Calculated properties

TiSiC₂ [P3m1], niobium substitutional on titanium (Nb(Ti)) (site 1 of 2), 1 of 8 replaced
functional: PBE0
calculated energy separation between the highest filled and lowest empty states: 0.000 eV
total magnetic moment per cell: 1 Bohr magnetons
largest atomic spin magnetic moment: 0.117 Bohr magnetons

t-tellurium, substitutional bromine dopant (Br(Te)), biaxial ε_∥ = +1% on (0001), doping level 1/27
functional: optB88-vdW
calculated energy separation between the highest filled and lowest empty states: 0.000 eV

In₄Se₃S [P3m1], neutral vacant indium site (Va(In)) (site 2 of 4), 32-atom simulation cell
functional: PBE+D3(BJ)
remark: doubtful: the moment doesn't fit the electron count, so bands are partly filled on this k-mesh
calculated energy separation between the highest filled and lowest empty states: 0.000 eV

CdZnO2 [P3m1], neutral Li interstitial, 36-atom cell
functional: PBEsol+D3(BJ)
calculated energy separation between the highest filled and lowest empty states: 0.000 eV

Bi₄Sb₂Te₉, neutral vacant antimony site (Va(Sb)) in a sheet, 30-atom simulation cell
functional: PBEsol
calculated energy separation between the highest filled and lowest empty states: 0.000 eV

Al₂In₂Se₃Te₃, chlorine substitutional on tellurium (Cl(Te)) (next to 1 Al and 2 In) in a sheet, 1 of 6 replaced
functional: BLYP
calculated energy separation between the highest filled and lowest empty states: 0.000 eV

Nowotny–Juza lithium zinc phosphide, neutral phosphorus-on-zinc antisite (P(Zn)), 24-atom simulation cell
functional: HSEsol
calculated energy separation between the highest filled and lowest empty states: 0.000 eV

ZFO [I4₁/amd], neutral iron-on-zinc antisite (Fe(Zn)), 28-atom simulation cell
functional: PBEsol
remark: doubtful: the moment doesn't fit the electron count, so bands are partly filled on this k-mesh
calculated energy separation between the highest filled and lowest empty states: 0.000 eV

tetragonal caesium bifluoride, neutral vacant hydrogen site (Va(H)), 32-atom simulation cell
functional: PBE0@PBE
calculated energy separation between the highest filled and lowest empty states: 5.085 eV
total magnetic moment per cell: 1 Bohr magnetons
largest atomic spin magnetic moment: 0.377 Bohr magnetons

SnTi2S6 [P-3m1], Bi substituting for S (site 1 of 3), 16.7% Bi
functional: PBE+D3(BJ)
calculated energy separation between the highest filled and lowest empty states: 0.000 eV

WCrSe4 [P-6m2], neutral Se vacancy (next to 3 Cr), 24-atom cell
functional: LDA
remark: doubtful
calculated energy separation between the highest filled and lowest empty states: 0.000 eV

CrMoS₂Se₂ [P3m1], phosphorus substitutional on sulfur (P(S)) (next to 3 Mo), with 25% phosphorus
functional: rev-vdW-DF2
calculated energy separation between the highest filled and lowest empty states: 0.000 eV

SnSi7 [Pm], neutral Si-on-Sn antisite, under -1% of biaxial strain in the (001) plane ({10-10} on the underlying hexagonal axes), 32-atom cell
functional: LDA
calculated energy separation between the highest filled and lowest empty states: 0.000 eV

MoWS₂Se₂ [P3m1], neutral vacant selenium site (Va(Se)) (site 4 of 4), 36-atom simulation cell
functional: GFN1-xTB (tight binding)
calculated energy separation between the highest filled and lowest empty states: 0.149 eV

MoSSe [Cm], neutral vacant selenium site (Va(Se)) (site 2 of 3), 27-atom simulation cell
functional: PBE+D3(BJ)
calculated energy separation between the highest filled and lowest empty states: 0.392 eV

Sn₃HfS₈ [P1], neutral hafnium interstitial (Hfᵢ), 48-atom simulation cell
functional: LDA
calculated energy separation between the highest filled and lowest empty states: 0.000 eV

PbSn₃Te₄ [Pm3̄m], antimony substitutional on tellurium (Sb(Te)) (next to 6 Sn), 1 of 16 replaced
functional: r2SCAN
calculated energy separation between the highest filled and lowest empty states: 0.000 eV

Al₂Ga₃As₅ [Cm], cadmium substitutional on gallium (Cd(Ga)) (site 1 of 3), 1 of 9 replaced
functional: PBEsol
calculated energy separation between the highest filled and lowest empty states: 0.000 eV

AlIn₆P₃Sb₄ [Cm]
functional: LDA
calculated energy separation between the highest filled and lowest empty states: 0.000 eV

Pb2Sn4Se3Te3 [P2/m]
functional: revTPSS
calculated energy separation between the highest filled and lowest empty states: 0.056 eV

wurtzite mercuric telluride [P6₃mc]
functional: LDA
calculated energy separation between the highest filled and lowest empty states: 0.000 eV

rhombohedral antimony tritelluride, selenium substitutional on tellurium (Se(Te)) (3-fold site), 1 of 21 replaced
functional: rev-vdW-DF2
calculated energy separation between the highest filled and lowest empty states: 0.084 eV

B20 CoGe [P213]
functional: PBE0
calculated energy separation between the highest filled and lowest empty states: 0.000 eV

SnSi₁₁ [P3m1], phosphorus substitutional on silicon (P(Si)) (site 7 of 11), 1 of 44 replaced
functional: r2SCAN
calculated energy separation between the highest filled and lowest empty states: 0.000 eV

AlInSbAs [P3m1]
functional: AM05
calculated energy separation between the highest filled and lowest empty states: 0.000 eV

Ge₇Si [P3m1], neutral vacant germanium site (Va(Ge)) (site 1 of 7), 32-atom simulation cell
functional: TPSS
calculated energy separation between the highest filled and lowest empty states: 0.000 eV

Sn₅SiGe₆ [P3m1], antimony substitutional on tin (Sb(Sn)) (site 4 of 5), with 20% antimony
functional: rSCAN
calculated energy separation between the highest filled and lowest empty states: 0.000 eV

Pb₂SSe [Pmm2]
functional: PBEsol
calculated energy separation between the highest filled and lowest empty states: 0.133 eV
calculated largest eigenvalue gap in the neighborhood of the Fermi level: 0.244 eV
experiment: PbS0.5Se0.5 (alloy, Fm-3m): band gap 0.33 eV (300 K)

BiAsSeTe₂ [R3m]
functional: LDA (VWN)
calculated energy separation between the highest filled and lowest empty states: 0.192 eV

In3Ga3As5Sb [P3m1]
functional: HSE06
calculated energy separation between the highest filled and lowest empty states: 0.000 eV

Si₃Ge₂Sn [P3m1], neutral vacant silicon site (Va(Si)) (next to 1 Si and 3 Sn), 24-atom simulation cell
functional: PBEsol
calculated energy separation between the highest filled and lowest empty states: 0.000 eV

Ge₂Si₃ [Cm], neutral vacant germanium site (Va(Ge)) (next to 4 Ge), 30-atom simulation cell
functional: PBEsol
calculated energy separation between the highest filled and lowest empty states: 0.000 eV